{"formula": "ordered Sn₀.₂₅Si₀.₇₅", "sg": "R3m", "xc": "WC", "atomic volume [Å^3/atom]": 23.3}
{"formula": "ZrTiSiGe", "sg": "Pm", "xc": "DFT (PBEsol)", "atomic volume [Å^3/atom]": 16.5}
{"formula": "TiWN₂", "sg": "P6̄m2", "case": "+1% biaxial strain in the (0001) plane", "xc": "DFT (PBE)", "atomic volume [Å^3/atom]": 10.0}
{"formula": "HfPtS₄", "sg": "P2/m", "case": "-0.8% biaxial strain in the (001) plane", "xc": "PBE0+D3(BJ)", "calculated VBM–CBM gap [eV]": 1.98}
{"formula": "InB₅P₆", "sg": "Amm2", "xc": "PBE+D3(BJ)", "atomic volume [Å^3/atom]": 16.9}
{"formula": "Sc2Os2O7", "sg": "Fd-3m", "xc": "SevenNet-0 (machine-learned potential)", "remark": "without LO-TO splitting", "highest-frequency Γ mode without LO–TO splitting [cm-1]": 680}
{"formula": "half-Heusler HfCoBi", "sg": "F4̄3m", "xc": "DFT (r2SCAN)", "mass density [g/cc]": 12.79, "average nearest-neighbour interatomic distance [Å]": 2.660, "lattice parameter a [Å]": 6.144, "⟨dNN⟩ (Hf site, 4-fold coordination) [Å]": 2.660}
{"formula": "ordered K₀.₅Na₀.₅LiSe", "sg": "P4mm", "xc": "PBE+D3(BJ)", "heat of formation [eV/atom]": -1.24}
{"formula": "ordered In₀.₇₅Ga₀.₂₅", "sg": "Cmmm", "case": "at 4 GPa", "xc": "DFT (PBE)", "DOS near EF (about ±0.2 eV) [states/eV per atom]": 0.434}
{"formula": "Ge4NF4Cl", "case": "sheet", "xc": "DFT (PBEsol)", "remark": "doubtful", "EA [eV]": 2.30}
{"formula": "ordered Cd₀.₅Zn₀.₅S", "sg": "R3m", "case": "-2.4% uniaxial strain along [0001], other dimensions held", "xc": "DFT (r2SCAN)", "electron effective mass m* [m₀]": 0.18}
{"formula": "VRu", "sg": "Pm3̄m", "case": "on the lattice of VFe", "xc": "DFT (PBE)", "calculated VBM–CBM gap [eV]": 0.00, "measured": "unstrained VRu (CsCl type, Pm-3m): band gap 0 eV (a metal, no gap)"}
{"formula": "hafnia", "sg": "Pca2₁", "xc": "MACE-MPA-0 (machine-learned potential)", "atomic volume [Å^3/atom]": 11.2, "measured": "HfO2 (P21/c): volume 11.53 Å³/atom (diffraction)"}
{"formula": "W3Ag", "sg": "R-3m", "xc": "DFT (PBE)", "DOS near EF (about ±0.2 eV) [states/eV per atom]": 0.577, "mean magnitude of the group velocity on the Fermi surface [10⁵ m/s]": 4.739}
{"formula": "ordered W₀.₇₅Mo₀.₂₅S₂", "sg": "P6̄m2", "xc": "PBE+D3(BJ)", "electron effective mass m* [m₀]": 0.56}
{"formula": "ordered Sn₀.₁₂₅Si₀.₈₇₅", "sg": "Amm2", "xc": "DFT (r2SCAN)", "calculated VBM–CBM gap [eV]": 0.39}
{"formula": "Pb₂SiC", "sg": "Cm", "xc": "DFT-LDA", "VRH shear modulus G [GPa]": 22.88, "isotropic Young's modulus in the Voigt–Reuss–Hill (VRH) scheme [GPa]": 62.02, "ν_VRH": 0.355, "speed of sound (longitudinal, polycrystalline) [km/s]": 3.299, "polycrystalline shear wave velocity [km/s]": 1.564, "θD from the mean sound velocity [K]": 192.4}
{"formula": "ordered Sc₀.₈In₀.₂N", "sg": "R3̄m", "xc": "PBEsol0", "calculated min. direct gap [eV]": 3.207}
{"formula": "baddeleyite-type TaNO", "case": "+1.5% uniaxial strain along [100]", "xc": "HSE06@PBE", "calculated min. direct gap [eV]": 3.595, "measured": "unstrained TaNO (P21/c): smallest direct gap 2.67 eV (powder, optical)"}
{"formula": "germanium(IV) nitride", "sg": "I4̄3d", "xc": "PET-OMAD-S (machine-learned potential)", "atomic volume [Å^3/atom]": 11.3}
{"formula": "Mg₃O₂Te", "sg": "P3̄m1", "xc": "SevenNet-0 (machine-learned potential)", "remark": "doubtful: it relaxed to a cell whose proportions differ from the given one's by over 8%", "VRH shear modulus G [GPa]": 22.49, "isotropic Young's modulus in the Voigt–Reuss–Hill (VRH) scheme [GPa]": 62.31, "elastic stiffness constant C11 [GPa]": 137.6, "elastic stiffness constant C12 [GPa]": 90.38, "elastic stiffness constant C13 [GPa]": 75.29, "elastic stiffness constant C33 [GPa]": 91.87}
{"formula": "TiTaRu₂", "sg": "P4/mmm", "xc": "PET-OMat-S (machine-learned potential)", "remark": "without LO-TO splitting", "highest-frequency Γ mode without LO–TO splitting [cm-1]": 270}
{"formula": "InGaPAs", "sg": "P-4m2", "case": "+1.5% biaxial strain in the (001) plane", "xc": "DFT (PBEsol)", "electron effective mass m* [m₀]": 0.03}
{"formula": "B₆N₅P", "sg": "Amm2", "xc": "GFN1-xTB (tight binding)", "atomic volume [Å^3/atom]": 9.7}